First-principles data

Within DFT (r2SCAN), Nb6InSn in Pm-3 is found to have a shear modulus of 17 GPa and a Young's modulus of 49 GPa. Fe3Co9Si4 in Pm-3m was studied in DFT (r2SCAN), where its shear modulus equals 119 GPa and its Young's modulus equals 306 GPa. RuPt in P4/nmm was studied in DFT (r2SCAN), where its shear modulus equals 146 GPa and its Young's modulus equals 377 GPa. MnGe(BO3)2 in R-3 was studied in r2SCAN+U, where its shear modulus equals 86 GPa and its Young's modulus equals 220 GPa. TiNb2 in P-3m1 was studied in r2SCAN+rVV10, where its shear modulus equals 38 GPa and its Young's modulus equals 105 GPa. PbVO3 in P2_1/m was studied in r2SCAN+U, where its shear modulus equals 36 GPa and its Young's modulus equals 88 GPa. NaErF4 in P3 was studied in DFT (r2SCAN), where its shear modulus equals 49 GPa and its Young's modulus equals 125 GPa. GaP in Cm was studied in DFT (r2SCAN), where its shear modulus equals 49 GPa and its Young's modulus equals 121 GPa. In the lab, GaP (F-43m) shows a shear modulus of 56.5 GPa and a Young's modulus of 140 GPa. Within DFT (r2SCAN), Zr3CuO in Cmcm is found to have a shear modulus of 69 GPa and a Young's modulus of 180 GPa. Within r2SCAN+rVV10, CuZnGe3P5 in P1 is found to have a shear modulus of 58 GPa and a Young's modulus of 143 GPa. AgCuO2 in R-3m was studied in r2SCAN+U, where its shear modulus equals 40 GPa and its Young's modulus equals 111 GPa. Within DFT (r2SCAN), ScAg3 in I4/mmm is found to have a shear modulus of 38 GPa and a Young's modulus of 101 GPa. Mg2SiB2 in P-6m2 was studied in DFT (r2SCAN), where its shear modulus equals 80 GPa and its Young's modulus equals 193 GPa. Zr4Si7 in P-4m2 was studied in DFT (r2SCAN), where its shear modulus equals 102 GPa and its Young's modulus equals 243 GPa. Mg2TiVWN5 in P6_3mc was studied in DFT (r2SCAN), where its shear modulus equals 187 GPa and its Young's modulus equals 448 GPa. ErLuTe2 in R-3m was studied in DFT (PBEsol), where its shear modulus equals 21 GPa and its Young's modulus equals 58 GPa. Within r2SCAN+rVV10, Ta2Ir2InSb in P-4m2 is found to have a shear modulus of 81 GPa and a Young's modulus of 213 GPa. Within DFT (r2SCAN), GdBO3 in C2/c is found to have a shear modulus of 95 GPa and a Young's modulus of 241 GPa. DyNi4In in F-43m was studied in DFT (r2SCAN), where its shear modulus equals 60 GPa and its Young's modulus equals 159 GPa. cubic quadruple perovskite LaMn7O12 was studied in DFT (r2SCAN), where its shear modulus equals 81 GPa and its Young's modulus equals 214 GPa. Within r2SCAN+rVV10, CsSmW2O8 in C2/c is found to have a shear modulus of 52 GPa and a Young's modulus of 133 GPa. Ag3In8Ga in P422 was studied in DFT (PBEsol), where its shear modulus equals 18 GPa and its Young's modulus equals 49 GPa. CuO in P2_1/c was studied in r2SCAN+U, where its shear modulus equals 57 GPa and its Young's modulus equals 150 GPa. Experiment gives CuO (C2/c) a shear modulus of 47 GPa (polycrystal, measured elastic data extrapolated to full density) and a Young's modulus of 125 GPa (polycrystal, measured elastic data extrapolated to full density). PdBi in P63/mmc was studied in r2SCAN+rVV10, where its shear modulus equals 27 GPa and its Young's modulus equals 74 GPa. Within DFT (r2SCAN), Cr2NbN3 in P6_3/mmc is found to have a shear modulus of 202 GPa and a Young's modulus of 493 GPa. W5PtC4 in P-6m2 was studied in DFT (r2SCAN), where its shear modulus equals 234 GPa and its Young's modulus equals 580 GPa. CdTe3 in Im-3m was studied in DFT (r2SCAN), where its shear modulus equals 21 GPa and its Young's modulus equals 56 GPa. Within DFT (r2SCAN), MnOsAl3 in P4/mmm is found to have a shear modulus of 95 GPa and a Young's modulus of 236 GPa. Ag2InGaTe2Se2 in P1 was studied in DFT (r2SCAN), where its shear modulus equals 16 GPa and its Young's modulus equals 43 GPa. Sr3Ag8TiNb3O13 in C2 was studied in r2SCAN+rVV10, where its shear modulus equals 38 GPa and its Young's modulus equals 105 GPa. CuBe4Si in F-43m was studied in DFT (PBEsol), where its shear modulus equals 77 GPa and its Young's modulus equals 191 GPa. Within r2SCAN+rVV10, Ta2Nb2C3S2 in P-3m1 is found to have a shear modulus of 72 GPa and a Young's modulus of 179 GPa.